Calculated properties

Within DFT-r2SCAN, tetragonal intermetallic Lu5Zr3Co16 (P-4m2) is found to have a modulus of rigidity (G) of 42 GPa and a Young's modulus E of 114 GPa.
monoclinic actinium chromium oxide AcCrO4 (P21/c) was studied in r²SCAN+U, where its modulus of rigidity (G) equals 42 GPa and its Young's modulus E equals 110 GPa.
Within r²SCAN+U, rhombohedral bismuth iron oxide Bi3Fe5O12 (R3c) is found to have a modulus of rigidity (G) of 62 GPa and a Young's modulus E of 164 GPa.
WMoS4 (P-3m1) was studied in r²SCAN+rVV10, where its modulus of rigidity (G) equals 41 GPa and its Young's modulus E equals 101 GPa.
GaVO4 (C2/m) was studied in r²SCAN+U, where its modulus of rigidity (G) equals 65 GPa and its Young's modulus E equals 171 GPa.
orthorhombic zinc vanadium oxide ZnV2O6 (Pbcn) was studied in r²SCAN+U, where its modulus of rigidity (G) equals 62 GPa and its Young's modulus E equals 166 GPa.
tetragonal calcium nickel oxide Ca4NiO3 (P4mm) was studied in DFT (LDA), where its modulus of rigidity (G) equals 58 GPa and its Young's modulus E equals 147 GPa.
monoclinic Sb2TeO8 (P21/c) was studied in r²SCAN+rVV10, where its modulus of rigidity (G) equals 98 GPa and its Young's modulus E equals 239 GPa.
hexagonal silver chloride AgCl (P63/mmc) was studied in DFT-r2SCAN, where its modulus of rigidity (G) equals 6 GPa and its Young's modulus E equals 17 GPa. In the lab, AgCl (Fm-3m) shows a Young's modulus of 19.99 GPa (single crystal). In the lab, AgCl (rocksalt, Fm-3m) shows a shear modulus of 8.1 GPa.
cubic rubidium barium antimonide RbBaSb (F-43m) was studied in DFT-r2SCAN, where its modulus of rigidity (G) equals 4 GPa and its Young's modulus E equals 12 GPa.
C40 VSi2 was studied in DFT-r2SCAN, where its modulus of rigidity (G) equals 163 GPa and its Young's modulus E equals 379 GPa. In the lab, it shows a shear modulus of 147.9 GPa (single crystal, Hill average of measured single-crystal elastic constants) and a Young's modulus of 331 GPa.
Within DFT-r2SCAN, ScGaO3 (P63cm) is found to have a modulus of rigidity (G) of 92 GPa and a Young's modulus E of 239 GPa.